Calculated properties

Crystal; Symmetry; Case; Method; Remark; Result; experimental value
Rb2AgIrCl6; P-3m1; -; GGA-PBEsol; -; "hole mass (harmonic mean over directions) 1.843 m_e; shear modulus (Hill average) 4.90 GPa; Young's modulus (Hill average) 13.01 GPa; elastic constant C11 25.82 GPa; elastic constant C12 8.77 GPa"; -
Ta4As5P3; P1, triclinic; -; MACE-MPA-0 (machine-learned potential); -; volume 17.3 Å³/atom; -
Zr2S; P63/mmc, hexagonal; +1.5% [0001] uniaxial strain, lateral dimensions fixed; HSE06 hybrid DFT; -; lowest optical phonon at the zone centre (negative if imaginary) 86.90 cm⁻¹; -
InGa6P7; R3m, rhombohedral; at p = 6 GPa; r²SCAN+D4; -; calculated band gap 1.36 eV; -
SrAl2O4; Pnma; -; SevenNet-0 (machine-learned potential); -; volume 10.5 Å³/atom; SrAl2O4 (P21): volume = 13.71 Å³/atom (diffraction)
Y2Zn; I4/mcm, tetragonal; -; r2SCAN meta-GGA; -; resistivity times mean free path, ρλ (along c) 9.588 10⁻¹⁶ Ω m²; -
EuAl2GaSi; I4mm; -; HSE06 hybrid DFT; -; "transverse speed of sound in a polycrystal 1.806 km/s; elastic Debye temperature 223.9 K"; -
RbInO2; R-3m; -; r2SCAN meta-GGA; doubtful; hole mass (harmonic mean over directions) 1.359 m_e; -
sulphur; C2/m, monoclinic; -; DFT-LDA; -; volume 21.4 Å³/atom; S (Fddd): volume = 25.78 Å³/atom (diffraction)
Sb3Se2; R-3m, rhombohedral; under biaxial strain of -3.6% in the (0001) plane, other dimensions fixed; r2SCAN meta-GGA; without LO-TO splitting; highest zone-center phonon 197 cm-1; -
BaMnGe; P4/nmm, tetragonal; -; GGA-PBEsol; -; magnetic moment 0.76 μB/atom; -
Cd4SSe2Te; P4/mmm, tetragonal; -; GGA-PBEsol; without LO-TO splitting; highest zone-center phonon 254 cm-1; -